Within HSEsol, MnIn31O32 [#107] is found to have a calculated band gap of 1.16 eV.
Experiment gives LaCoO3 (rhombohedral distorted perovskite, R-3c) a band gap of 0.6 eV. LaCoO3 [C2/c] was studied in HSE06, where its calculated band gap equals 2.39 eV.
Within HSE06, Bi2(SeO3)3 [#62] is found to have a calculated band gap of 4.73 eV.
Within HSE06, alpha-BaZr(PO4)2 is found to have a calculated band gap of 6.16 eV.
La3YSc4O12 [#6] was studied in DD-RSH-CAM with spin-orbit coupling, where its calculated band gap equals 7.27 eV.
Ti10GeSb6 [#162] was studied in r²SCAN, where its calculated band gap equals 0.00 eV.
Experiment gives Li2TeS3 (P21/c) an optical gap of 1.95 eV (at an unstated temperature, from the optical absorption spectrum). Within DD-RSH-CAM with spin-orbit coupling, Li2TeS3 [P21/c] is found to have a calculated band gap of 1.83 eV.
Within HSE06, Sc5Ge3N [#193] is found to have a calculated band gap of 0.00 eV.
Experimentally, ThOSe (P4/nmm) has a band gap of 1.65 eV (single crystal, single-crystal optical absorption). ThOSe [#129] was studied in HSE06, where its calculated band gap equals 1.57 eV.
Within HSE06, Mg4GeN4 [#2] is found to have a calculated band gap of 2.68 eV.
Bi3InTa4O16 [P1] was studied in HSE06, where its calculated band gap equals 4.17 eV.
Within HSE06, Ca2Mg(CO3)3 [P-3c1] is found to have a calculated band gap of 6.99 eV.